{"compound": "ZnMnF6", "space_group": "R-3", "method": "HSE06", "remark": "without scattering by spins", "lattice thermal conductivity along a at 300 K by the Boltzmann equation in HSE06 [W/(m K)]": 2.97, "lattice thermal conductivity along b at 300 K by the Boltzmann equation in HSE06 [W/(m K)]": 2.97, "lattice thermal conductivity along c at 300 K by the Boltzmann equation in HSE06 [W/(m K)]": 3.95, "mean lattice thermal conductivity with one isotope of each element at 300 K by the Boltzmann equation in HSE06 [W/(m K)]": 3.30, "lattice thermal conductivity in its best direction at 300 K by the Boltzmann equation in HSE06 [W/(m K)]": 3.95}
{"compound": "rhombohedral perovskite LaAlO3", "measured": "thermal conductivity = 11.5 W/(m K) (295 K, dc heated bar), thermal conductivity = 0.32 W/(cm K), or 32 W/(m K) (single crystal, substrate at superconducting YBCO bolometer operating temperature)", "method": "HSE06", "lattice thermal conductivity along a at 300 K by the Boltzmann equation in HSE06 [W/(m K)]": 8.07, "lattice thermal conductivity along b at 300 K by the Boltzmann equation in HSE06 [W/(m K)]": 8.07, "lattice thermal conductivity along c at 300 K by the Boltzmann equation in HSE06 [W/(m K)]": 10.72, "free path beyond which half of the heat is carried at 300 K by the Boltzmann equation in HSE06 [nm]": 3.8, "mean lattice thermal conductivity with one isotope of each element at 300 K by the Boltzmann equation in HSE06 [W/(m K)]": 8.96, "share of the heat-carrying phonons' scattering that is by four-phonon collisions at 300 K by the Boltzmann equation in HSE06 [%]": 9.9}